DFT results

With r²SCAN50, we obtain for LaCN2Br (P21/m) a theoretical band gap of 7.35 eV.

Calculations on YMn₂Sn₂ intermetallic (I4/mmm) with DFT (r2SCAN) (remark: not the ground state) yield a theoretical band gap of 0.00 eV.

With DFT (r2SCAN), we obtain for Ta₁₀MoW intermetallic (C2/m) (+1.5% biaxial strain in the (001) plane, other dimensions held) a theoretical band gap of 0.00 eV.

Calculations on LiHfPdGa (F-43m) (on the lattice of LiTiPdGa) with hybrid DFT (HSE06) yield a theoretical band gap of 1.35 eV.

With DFT-LDA, we obtain for BiSb3P4Te4 (P1) a theoretical band gap of 0.00 eV.

Calculations on barium scandium oxide (Ba₃Sc₂O₆) (I4/mmm) with evGW@r²SCAN yield a theoretical band gap of 3.65 eV.

Calculations on SnSi₄C (Imm2) with hybrid DFT (HSE06) yield a theoretical band gap of 0.00 eV.

Calculations on FeSi-type RuSi (P213) with DFT-LDA yield a theoretical band gap of 0.21 eV. In experiments on RuSi (P213), the band gap is 0.26 eV (electrical transport).